Formula; Symmetry; Case; Functional; Remark; Ionisation energy [eV]; experimental value
BiSbTe3; R3m; sheet, 3 layers; HSE06; doubtful; 4.8; -
orthorhombic Ge2SSe; Pmc2_1, no. 26; 2D form, 2 layers thick; r2SCAN+rVV10; doubtful; 4.8; Ge2SSe (alloy, Pnma): ionisation energy = 5.6 eV (XPS)
(110)-oriented zinc blende CdO surface; -; d_slab = 9.0 Å; rSCAN; -; 5.9; -
orthorhombic BN; Fmm2, no. 42; 2D form, 5 layers thick; rev-vdW-DF2; -; 5.9; -
Cs2O; -; (11-20) film, about 8 Å thick, with Rb for the outermost Cs; PBE; -; 1.8; -
Y2Sc2Si3; P-6m2; (11-20) surface, 4.7 Å film; PBEsol; -; 3.5; -
NaAgClBr; R3m; (11-20) surface, 4.1 Å film; HSE06@PBE; -; 6.8; -
orthorhombic Sb2Se3; Pnma, no. 62; 2D form, 1-layer-thick film; PBE+D3(BJ); -; 5.2; Sb2Se3 (orthorhombic, Pbnm setting, Pnma): ionisation energy = 5.13 eV ((100) face, XPS valence band edge and secondary electron cut-off)
TeO2; -; (001) film, about 9 Å thick, with Se for the outermost Te; PBEsol; -; 6.1; -
zinc-blende SiGe; F-43m; (110) surface, 9.8 Å film, hydrogen-capped; PBE; -; 4.5; -
(110)-oriented zinc blende AlN surface; -; d_slab = 6.2 Å; r2SCAN; -; 5.9; AlN (P63mc): ionisation energy = 9.5 eV (air-exposed epitaxial film, unchanged after sputter and anneal, synchrotron ARUPS)
(010)-oriented monoclinic Ga2Al3Sb5 surface; Cm, no. 8; d_slab = 6.6 Å; PBE+D3(BJ); -; 4.8; -